DFT results

PET-OMat-S (machine-learned potential) predicts that PbZnS2 (space group R3m) has a lowest zone-center optical phonon frequency (negative if imaginary) of 32.31 cm^-1.
PET-OMAD-S (machine-learned potential) gives WMoN2 (space group Amm2) a ΔEf of -0.43 eV per atom.
GGA-PBEsol predicts that Sn2STe (space group Cm) (-1% axial strain in the [100] direction) has a longest Te–neighbour distance in the first coordination sphere of 3.119 Å and a mean strain normal to the load axis of 0.331 %.
EAM (force field) gives CoNi2Cu4 (space group Imm2) (remark: without LO-TO splitting) a highest Γ-point phonon frequency of 294 cm^-1.
PET-MAD-S 1.6 (machine-learned potential) predicts that In3Al3P3Sb2As (space group Amm2) has an incompressibility of 59 GPa.
DFT-LDA predicts that CdZn3Se2Te2 (space group Pm) (at p = 0.5 GPa) has a mean atomic volume of 25.4 Å^3/atom.
SCAN gives Sn2WMoSe8 (space group Imm2) (-1.2% axial strain in the [001] direction) a density of electronic states g(E) within roughly 0.4 eV on either side of the Fermi level of 0.203 states/eV per atom.
r2SCAN meta-GGA predicts that Hf5N5O2 (space group C2/m) (-0.5% uniaxial strain along [010]) has a unit cell dimension a of 10.36 Å, a lattice constant b of 3.036 Å, a unit-cell parameter c of 9.072 Å, a mass density of 12.02 g/cm^3, an average distance from each atom to its closest neighbor of 2.158 Å and a shortest bond length from Hf to its first coordination sphere of 2.103 Å.
r2SCAN meta-GGA predicts that Ba2LaCu3O7 (space group Pmmm) has a longest Ba–neighbour distance in the first coordination sphere of 2.952 Å.
GGA-PBEsol gives L10 FeNi (space group P4/mmm) a density of electronic states g(E) within roughly 0.2 eV on either side of the Fermi level of 0.627 states/eV per atom, a spin polarization near the Fermi level of -31.97 % and a maximum local spin moment of 2.516 μB. In the lab, FeNi (alloy, Fm-3m) shows an ordered moment of 2.6 μB (for Fe, neutron diffuse scattering).
GGA-PBE gives PdNiSi2 (space group Pmn21) (under biaxial strain of -3.6% in the (010) plane) a density of electronic states g(E) within roughly 0.2 eV on either side of the Fermi level of 0.284 states/eV per atom.
r2SCAN meta-GGA predicts that Nb4VC5 (space group R-3m) has a mean atomic volume of 10.8 Å^3/atom.